Computed values

| Crystal | Symmetry | Case | Method | Result | measured |
|---|---|---|---|---|---|
| tetragonal intermetallic NbBe$_{4}$(101) surface | No. 139 | - | r2SCAN meta-GGA | surface energy 2.94 J/m² | - |
| triclinic CaPt$_{7}$(SO$_{4}$)$_{8}$(101) surface | No. 2 | - | r2SCAN meta-GGA | surface energy 0.53 J/m² | - |
| cubic intermetallic V$_{6}$CoNi(110) surface | No. 200 | spin polarisation off | r2SCAN meta-GGA | surface energy 3.39 J/m² | - |
| Cs2NaSb | P63/mmc | (0001) surface | r²SCAN+rVV10 | ionization energy 1.81 eV | - |
| triclinic zirconium tantalum rhenium carbide Zr$_{7}$Ta$_{8}$ReC$_{16}$ | No. 2 | - | DFT (PBEsol) | density 11.06 g/cm³; energy above competing phases 53 meV/atom; states at Fermi level 0.24 per eV per atom | - |
| monoclinic lithium zinc orthogermanate (Li$_{2}$ZnGeO$_{4}$) | No. 7 | (010) surface plane | r²SCAN+rVV10 | semilocal electron affinity 3.01 eV; semilocal ionisation energy 6.79 eV | - |
| monoclinic intermetallic Ni$_{5}$Ir | No. 12 | - | DFT (PBEsol) | density 12.14 g/cm³; energy above competing phases 33 meV/atom; states at Fermi level 1.87 per eV per atom | - |
| enargite (Cu$_{3}$AsS$_{4}$) | - | - | HSE06 hybrid DFT | computed band gap 1.29 eV | band gap 1.24 eV |
| Nb$_{2}$CP MAX phase | - | - | DFT (PBEsol) | volume 13.3 Å³ per atom | - |
| Mg17CdAl11 | Cm | - | r2SCAN meta-GGA | magnetic moment 0.00 μB per atom | - |
| Sc3AsTe3 | P21/m | - | r²SCAN+rVV10 | density 5.27 g/cm³; energy above competing phases 49 meV/atom; cohesive energy 4.74 eV/atom; states at Fermi level 0.11 per eV per atom | - |
| trigonal indium tin antimonide InSnSb | No. 156 | - | r²SCAN+rVV10 | formation energy -0.02 eV per atom | - |
| LaCu3Ru4O12 | Im-3 | - | DFT (PBEsol) | density 7.52 g/cm³; energy above competing phases 29 meV/atom; states at Fermi level 0.82 per eV per atom | - |
| monoclinic strontium osmium oxide Sr$_{7}$Os$_{4}$O$_{19}$ | No. 12 | - | r2SCAN meta-GGA | largest atomic moment 0.91 μB; magnetisation 0.00 T; size of the spin polarisation at Fermi level 0.00 % | - |
| tetragonal calcium cadmium zinc selenide CaCd$_{11}$Zn$_{4}$Se$_{16}$ | No. 121 | - | r²SCAN+rVV10 | bulk modulus 55 GPa | - |
| hexagonal intermetallic YGa$_{2}$ | No. 191 | - | DFT (PBEsol) | formation energy -0.72 eV per atom | formation enthalpy -204.3 kJ/mol (powder, high-temperature direct synthesis calorimetry) |
| triclinic Gd$_{8}$Al$_{7}$SbO$_{24}$ | No. 2 | - | HSE06 hybrid DFT | computed band gap 3.73 eV | - |
| rock-salt YP | Fm-3m | - | r2SCAN meta-GGA | formation energy -1.87 eV per atom | formation enthalpy -73.7 kcal/mol, or -1.6 eV/atom (NaCl type) |
| orthorhombic zinc scandium aluminum oxide ZnScAlO$_{4}$(110) surface | No. 63 | - | r2SCAN meta-GGA | surface energy 1.11 J/m² | - |
| triclinic nickel iron vanadium oxide NiFeV$_{4}$O$_{12}$ | No. 2 | - | r2SCAN meta-GGA | bulk modulus 60 GPa | - |
| trigonal BaZrTeO$_{6}$ | No. 163 | - | r²SCAN+rVV10 | magnetic moment 0.00 μB per atom | - |
| monoclinic palladium tin selenide PdSnSe$_{2}$ | No. 12 | - | r²SCAN+rVV10 | magnetic moment 0.00 μB per atom | - |
| Zr2NiGa3 | Cm | (20-1) surface | RPBE | adsorption energy of whole N2 in RPBE -0.47 eV | - |
| InNbO4 | P2/c | - | r²SCAN, quasi-harmonic to first order | mean linear thermal expansion at 300 K by r2SCAN 4.5 10⁻⁶/K; mean linear thermal expansion from 300 to 1000 K by r2SCAN 5.7 10⁻⁶/K; mean Grüneisen parameter at 300 K by r2SCAN 0.92; thermal pressure coefficient at 300 K by r2SCAN 2.39 MPa/K | - |